Crystal & Symmetry & Case & experiment & Functional & Remark & Result \\
\hline
YSc$_{2}$Al$_{2}$N$_{5}$ & C2/m & - & - & PET-OMat-S (machine-learned potential) & - & mean atomic volume 11 A^3/atom \\
wurtzite AlP(10$\bar{1}$0) surface & - & 6.7 Å slab & - & vdW-DF-cx & - & E$_{vac}$ − E$_{CBM}$ 4.0 eV \\
beta-InSe & P63/mmc & - & band gap = 1.34 eV (as the energy of the lowest free exciton, at 17 K, by optical absorption, on a single crystal) & PBE0@PBE & - & theoretical widest DOS gap near the Fermi level E$_{F}$ 1.735 eV; theoretical E$_{gap}$ (HOMO-LUMO) 1.735 eV \\
NbW2ReS8 & Pmm2 & Ta substituting for W (site 2 of 2), 1 in every 4 substituted & - & rev-vdW-DF2 & - & energy of substitution -0.6 eV \\
ordered InAs$_{0.6}$Sb$_{0.4}$(100) surface & Imm2 & 9.0 Å slab & - & LDA & doubtful: it includes the strain energy of another functional's geometry & surface formation energy 0.6 J m-2 \\
HfSTe & P3m1 & $\mathrm{V_{Hf}}^{0}$, relative to the pure elements, supercell of 27 atoms & - & PBE & doubtful: it includes the strain energy of another functional's geometry & energy of formation 4.3 eV \\
Sn$_{4}$P$_{3}$(10$\bar{1}$1) surface & R$\bar{3}$m & 6.9 Å slab & - & PBE & doubtful & electronic density of states near the Fermi level (within about 0.2 eV) 0.290 states/eV per atom \\
ordered W$_{0.5}$Mo$_{0.5}$Te$_{2}$ & C2/m & two-dimensional structure, 2 ML & - & PBE+D3(BJ) & - & E$_{vac}$ − E$_{VBM}$ 4.6 eV \\
Sn$_{2}$PtSSe$_{5}$ & Cm & two-dimensional structure, 2 ML & - & r2SCAN & doubtful & E$_{vac}$ − E$_{VBM}$ 6.0 eV \\
Cd2MgHgS2Te2 & Cm & - & - & PET-OMat-S+D3(BJ) (machine-learned potential) & - & mean atomic volume 29 A^3/atom \\
AlBN$_{2}$(010) surface & Pmc2$_{1}$ & 15.0 Å slab & - & HSE06 & - & E$_{vac}$ − E$_{VBM}$ 6.0 eV \\
ordered HgTe$_{0.75}$S$_{0.25}$ & P$\bar{4}$3m & $\mathrm{Cl_{Te}}$, 1/12 substitution & - & PBE+D3 & - & theoretical E$_{gap}$ (HOMO-LUMO) 0.000 eV \\
HfZrTi$_{4}$N$_{6}$ & P$\bar{1}$ & $\mathrm{V_{N}}^{0}$ (next to 6 Ti), periodic cell with 24 atoms & - & r2SCAN & - & electronic density of states near the Fermi level (within about 0.4 eV) 0.394 states/eV per atom \\
PdNiGe(100) surface & P4/nmm & 3.6 Å slab & - & RPBE & - & work function 4.4 eV \\
RhCo(11$\bar{2}$0) surface & R$\bar{3}$m & 7.9 Å slab & - & PBEsol & - & work function 4.5 eV \\
ordered TiGe$_{0.5}$Si$_{1.5}$(100) surface & C2 & 4.2 Å slab & - & PBEsol & - & work function 4.3 eV \\
rutile TiO$_{2}$ & P4$_{2}$/mnm & $\mathrm{H_{i}}^{0}$, periodic cell with 24 atoms & - & r2SCAN & doubtful & cell spin magnetic moment 0.387 μ_B; maximum atom-resolved spin moment 0.067 μ_B \\
hexagonal-diamond Ge(11$\bar{2}$0) surface & - & d$_{slab}$ = 8.1 Å, hydrogen termination & - & PBE & - & theoretical minimum vertical band gap 1.497 eV \\
CuInF$_{4}$ & C2/m & $\mathrm{Ge_{In}}$, 1/5 substitution & - & RPBE & - & theoretical E$_{gap}$ (HOMO-LUMO) 0.000 eV \\
CaHCl & P6$_{3}$/mmc & $\mathrm{Te_{Cl}}$, 1/8 substitution & - & PBEsol & - & cell spin magnetic moment 0.926 μ_B; maximum atom-resolved spin moment 0.339 μ_B \\
oP10-FeB$_{4}$ & - & - & a = 4.579, b = 5.298, c = 2.999 Å (diffraction, on the paper's own axes) & PBEsol & - & a 4.479 angstrom; unit-cell parameter b 5.274 angstrom; lattice parameter c 2.992 angstrom; density ρ 4.655 g/cm3; mean nearest-neighbour (NN) spacing 1.760 angstrom; closest atom–atom distance 1.702 angstrom \\
HfTi$_{5}$N$_{6}$(100) surface & C2/m & 6.5 Å slab & - & PBE & - & work function 2.9 eV \\
ScInGa2O6 & R3 & - & - & MS2 & doubtful: it includes the strain energy of another functional's geometry & mixing energy relative to ScIn$_{3}$O$_{6}$ and ScGa$_{3}$O$_{6}$ in the R3 structure 7.231 meV atom⁻¹ \\
α-GeSe & - & two-dimensional structure, 1 monolayer & GeSe (Pnma): electron affinity = 4.27 eV (ionisation energy less the band gap) & PBEsol & - & E$_{vac}$ − E$_{CBM}$ 3.5 eV \\
PtTe$_{2}$ & - & two-dimensional structure & - & PBE & - & E$_{vac}$ − E$_{VBM}$ 4.8 eV \\
Ba$_{2}$ZrSnO$_{6}$ & Fm$\bar{3}$m & - & - & AM05 & - & mean atomic volume 14 A^3/atom \\
Cs2BrCl & R-3m & (11-20) surface, 7.5 Å film & - & PBE & - & theoretical minimum vertical band gap 3.730 eV \\
TlInS$_{2}$-II & R$\bar{3}$m & $\mathrm{V_{S}}^{0}$, periodic cell with 28 atoms & undoped TlInS2 (monoclinic layered, C2/c): band gap = 2.23 eV (300 K, optical measurements) & PBEsol & - & theoretical widest DOS gap near the Fermi level E$_{F}$ 0.410 eV; theoretical E$_{gap}$ (HOMO-LUMO) 0.410 eV \\
CdCl2-type CdBr$_{2}$ & R$\bar{3}$m & two-dimensional structure, 2 ML & - & HSEsol & - & E$_{vac}$ − E$_{CBM}$ 3.9 eV \\
ordered MoS$_{0.5}$Se$_{1.5}$ & Imm2 & $\mathrm{V_{Mo}}^{0}$ (next to 4 S and 2 Se), periodic cell with 24 atoms & - & LDA & doubtful: the moment doesn't fit the electron count, so bands are partly filled on this k-mesh & theoretical E$_{gap}$ (HOMO-LUMO) 0.000 eV \\
ordered Sn$_{0.5}$Ge$_{0.5}$Se & Pmc2$_{1}$ & - & - & rev-vdW-DF2 & - & a 4.033 angstrom; unit-cell parameter b 4.441 angstrom; lattice parameter c 11.35 angstrom; density ρ 5.708 g/cm3; mean nearest-neighbour (NN) spacing 2.636 angstrom; average interlayer spacing 5.673 angstrom \\
Al$_{3}$Sn(100) surface & I4/mmm & 4.3 Å slab & - & PBE & - & work function 4.1 eV \\